r2SCAN run on CrSbF6 (R-3), +1.5% shear strain between [1-100] and [0001] (remark: doubtful: it relaxed to a cell whose proportions differ from the given one's by over 8%; without LO-TO splitting) finished: highest phonon wavenumber at q = 0 (without LO–TO splitting) = 565 cm^-1
PBEsol run on iridium silicide (Ir₃Si) (P4/mmm, no. 123) finished: softest optical mode frequency at q = 0 (negative if unstable) = 59.49 cm^-1
r2SCAN run on strontium zinc cadmium fluoride (SrZnCdF₆) (P312, no. 149), (0001) biaxial strain, ε = +2% finished: volume per atom = 15.4 Å³ per atom
HSE06 run on EuSb2O4I (P4/mmm) (remark: without LO-TO splitting) finished: highest phonon wavenumber at q = 0 (without LO–TO splitting) = 547 cm^-1
PET-MAD-S 1.6 (machine-learned potential) run on Al₇P₅Sb₂ (R3m, no. 160) finished: volume per atom = 22.8 Å³ per atom
PBEsol run on sodium indium gallium iodide (NaIn₂GaI₄) (P2/m, no. 10), +1.5% uniaxial deformation along [001] finished: strain energy = 0.343 meV atom⁻¹, stress along the uniaxial loading direction (positive for tension) = 0.205 GPa
rVV10 run on aluminum tin telluride (AlSnTe₃) (P-31m, no. 162) (remark: without LO-TO splitting) finished: highest phonon wavenumber at q = 0 (without LO–TO splitting) = 249 cm^-1
PET-MAD-S 1.6 (machine-learned potential) run on CuGe₂Bi₃ (Imm2, no. 44) (remark: metallic, and in good metals electrons carry most of the heat; the lattice part leaves out scattering by electrons, so may be too high) finished: softest optical mode frequency at q = 0 (negative if unstable) = 38.95 cm^-1, lattice thermal conductivity at room temperature, averaged over x, y and z = 7.835 W/m·K, κ_l,avg (300 K, no isotope scattering) = 7.892 W/m·K
SevenNet-l3i5 (machine-learned potential) run on LaSc₄ intermetallic (I4/mmm, no. 139), +2.4% uniaxial deformation along [001] finished: volume per atom = 26.7 Å³ per atom
PET-OMat-S (machine-learned potential) run on IrPtCu₂ intermetallic (P4mm, no. 99) finished: softest optical mode frequency at q = 0 (negative if unstable) = 103.7 cm^-1
LDA run on Pd₆SnPb intermetallic (Fm-3m, no. 225) finished: density of states N(E) averaged over approximately E_F ± 0.4 eV = 0.414 states/eV per atom
PBEsol run on Mg₂Hg₂Se₃Te (R3m, no. 160), keeping the Cd₂Hg₂Se₃Te lattice (remark: without LO-TO splitting) finished: highest phonon wavenumber at q = 0 (without LO–TO splitting) = 290 cm^-1
PBEsol run on barium manganese tin antimonide (BaMnSnSb) (Cmcm, no. 63) finished: volume per atom = 27.4 Å³ per atom
r2SCAN run on calcium mercury zinc selenide (Ca₂HgZnSe₄) (R3m, no. 160) (remark: without LO-TO splitting) finished: highest phonon wavenumber at q = 0 (without LO–TO splitting) = 264 cm^-1
r2SCAN run on L12 TiPd₃, +2% (001) biaxial strain, out-of-plane dimension fixed (remark: without LO-TO splitting) finished: highest phonon wavenumber at q = 0 (without LO–TO splitting) = 198 cm^-1
revPBE0 run on magnesium cadmium telluride (MgCdTe₂) (Cm, no. 8) finished: calculated bandgap energy = 2.99 eV
r2SCAN run on barium indium antimonide (BaInSb) (P3m1, no. 156) finished: direction-averaged hole mass m_h (harmonic mean) = 0.215 m_0
LDA run on 2H-ScCuO₂ (P6₃/mmc, no. 194), P = 5 GPa finished: volume per atom = 11.8 Å³ per atom [experiment: ScCuO2 (P63/mmc) at ambient pressure: volume = 12.77 Å³/atom (50 K, diffraction)]
WC run on MgIn2Se4 (I422) finished: calculated bandgap energy = 0.00 eV
AM05 run on In₃Ga₂AsSb₄ (R3m, no. 160) (remark: doubtful: it includes the strain energy of another functional's geometry) finished: enthalpy of formation = -0.11 eV/atom
PBEsol run on calcium gold phosphide (CaAuP) (P6₃/mmc, no. 194) (remark: without LO-TO splitting) finished: highest phonon wavenumber at q = 0 (without LO–TO splitting) = 256 cm^-1
DD-RSH-CAM+SOC run on yttrium molybdenum oxide (Y₆MoO₁₂) (R-3, no. 148) finished: calculated bandgap energy = 4.78 eV
PBEsol run on ZnSiSb₂ (I-42d, no. 122) finished: volume per atom = 27.1 Å³ per atom
HSE06 run on TiNb₅W₂Al₄ intermetallic (I4mm, no. 107) finished: volume per atom = 16.5 Å³ per atom